orthorhombic Mn3Cu4As3 [Cmcm, no. 63] by r2SCAN+rVV10 -> volume 14.4 Å³/atom
rhombohedral Li7N2Br [R3m, no. 160] by r2SCAN+rVV10 -> volume 11.9 Å³/atom
tetragonal Cs5GdS4 [P-42c, no. 112] by PBE -> volume 45.0 Å³/atom
CsCl-type YTl, non-spin-polarized by r2SCAN -> volume 27.0 Å³/atom; vs measured: YTl (Pm-3m): volume 26.39 Å³/atom (diffraction)
rhombohedral Ni5O8 [R-3m, no. 166] by r2SCAN+U -> volume 10.2 Å³/atom
tetragonal Ti2As [I4/mmm, no. 139] by r2SCAN -> volume 15.9 Å³/atom
Cd(OH)2 [Cm] by r2SCAN+rVV10 -> volume 9.8 Å³/atom; vs measured: volume 9.85 Å³/atom (diffraction)
tetragonal Tl2BI6 [I-42m, no. 121] by r2SCAN -> volume 43.8 Å³/atom